Simulation summary

Task: estimate the hybrid DFT (HSE06) result for RhInCu2 (Pmm2, #25).
Answer: mean atomic volume 14.7 Å3/atom

Task: estimate the DFT-PBEsol result for CuCo4 (I4/m).
Answer: volumetric mass density 9.425 g/cm³, nearest-neighbor distance averaged over all atoms 2.427 Å, cell length a 5.493 Å, unit cell dimension c 3.494 Å and average nearest-neighbor distance at the 12-coordinate Cu site 2.468 Å

Task: estimate the WC result for Fe2AlB2 (Cmmm) (spins up-up-down).
Answer: magnetic moment per atom 0.21 Bohr magnetons per atom
Experimentally, Fe2AlB2 (Cmmm) has a saturation moment per atom of 0.48 μB (2 K, saturation magnetisation).

Task: estimate the PET-OMAD-S (machine-learned potential) result for Sc5RhPt4 (P4/mmm).
Answer: B0 138 GPa

Task: estimate the hybrid DFT (HSE06) result for LuAgMo2O8 (P-3m1, #164) (pressurized to 20 GPa).
Answer: calculated band gap 4.01 eV
Experiment gives LuAgMo2O8 (scheelite-type, I41/a) at ambient pressure a band gap of 3.08 eV.

Task: estimate the hybrid DFT (HSE06) result for MgVF6 (C2/m, #12) (under biaxial strain of +1% in the (100) plane).
Answer: maximum local spin moment 0.822 μ_B, elastic strain energy 0.559 meV per atom and direction-averaged in-plane stress σip (positive for tension) 0.673 GPa

Q: What does SevenNet-l3i5 (machine-learned potential) give for Ru2Al3 (I4/mmm, #139) (uniaxial strain ε = -1.5% along [100])?
A: The elastic strain energy is 0.861 meV per atom and the uniaxial normal stress (compression negative) is -1.362 GPa.

Task: estimate the SOGGA11 result for Zr2Ti2Ge3 (C2/m) (remark: doubtful: it includes the strain energy of another functional's geometry).
Answer: formation enthalpy -0.59 eV atom⁻¹

Task: estimate the DFT (r2SCAN) result for LaCu4In (Cmmm, #65) (in the unit cell of LaPd4In).
Answer: density of electronic states g(E) within roughly 0.2 eV on either side of the Fermi level 0.457 states/eV per atom

Q: What does r2SCAN-L give for NbAg3 (P4/nmm, #129)?
A: The density of electronic states g(E) within roughly 0.2 eV on either side of the Fermi level is 0.453 states/eV per atom.

Q: What does DFT (r2SCAN) give for W2Ru5Ni (Amm2, #38) (under biaxial strain of -1% in the (001) plane)?
A: The mean atomic volume is 13.5 Å3/atom.

Q: What does DFT (r2SCAN) give for In2Ga2ZnCuO8 (Pm, #6) (under uniaxial strain of +2% in the [010] direction, other dimensions fixed) (remark: doubtful: the gap is so narrow that the bands may be crossed or inverted)?
A: The calculated band gap is 0.12 eV.

Q: What does MACE-MPA-0 (machine-learned potential) give for PbRu2S6 (P-31m, #162) (pressurized to 2 GPa)?
A: The mean atomic volume is 19.2 Å3/atom.

Task: estimate the vdW-DF2 result for MgZnSiAl2 (I4mm, #107) (uniaxial strain ε = +1% along [110]).
Answer: density of electronic states g(E) within roughly 0.2 eV on either side of the Fermi level 0.310 states/eV per atom

Q: What does DFT (r2SCAN) give for SnMoS2Se2 (Pm, #6) (pressurized to 4 GPa)?
A: The calculated band gap is 0.00 eV.

Task: estimate the rVV10 result for TaNbHf2Se6Te2 (P3m1).
Answer: density of electronic states g(E) within roughly 0.4 eV on either side of the Fermi level 0.413 states/eV per atom

Task: estimate the r2SCAN+rVV10 result for Al7N2P2As3 (Cm, #8) (in the unit cell of Ga7N2P2As3).
Answer: reciprocal of the direction-averaged inverse hole effective mass 0.425 mₑ

Q: What does DFT-PBEsol give for WV3O8 (P2/m, #10) (shear strain of +1.2% between the [010] and [001] directions)?
A: The nearest-neighbor distance averaged over all atoms is 1.907 Å, the minimum first-shell distance around W is 1.915 Å and the longest W–neighbour distance in the first coordination sphere is 2.005 Å.

Q: What does DFT (LDA) give for L21 ZrCo2Ga?
A: The atomic orbital magnetic moment (most magnetic element) is 0.014 μ_B.

Task: estimate the DFT-PBEsol result for RaAs2O6 (P-31m).
Answer: reciprocal of the direction-averaged inverse hole effective mass 2.135 mₑ

Q: What does DFT (r2SCAN) give for Ba2MgUO6 (Fm-3m, #225)?
A: The mean clamped-ion dielectric constant is 4.066, the static refractive index n(0) averaged over directions is 2.016 and the linear birefringence (e-ray index minus o-ray index) is 0.000.

Task: estimate the rev-vdW-DF2 result for W2VTaS8 (Imm2, #44).
Answer: magnetic moment per atom 0.09 Bohr magnetons per atom

Q: What does GW (G₀W₀@r2SCAN) give for CsMg3ZnPAs2 (Pmm2, #25) (under biaxial strain of -0.5% in the (010) plane)?
A: The strong-absorption edge at α = 10 × 10⁴ cm⁻¹ is 3.151 eV, the spectral reflectance at 589 nm is 24.43 %, the real refractive index (589 nm) is 2.954, the extinction coefficient κ (λ = 589 nm) is 0.029, the real refractive index (193 nm) is 1.477 and the extinction coefficient κ (λ = 193 nm) is 2.328.

Task: estimate the GW (G₀W₀@PBEsol) result for In3Al2P5 (R3m) (-3% biaxial strain in the (11-20) plane).
Answer: calculated min. direct gap 1.864 eV
Experimentally, In3Al2P5 (alloy, P63mc) has a band gap of 2.23 eV (nanostructure, 300 K, photoluminescence).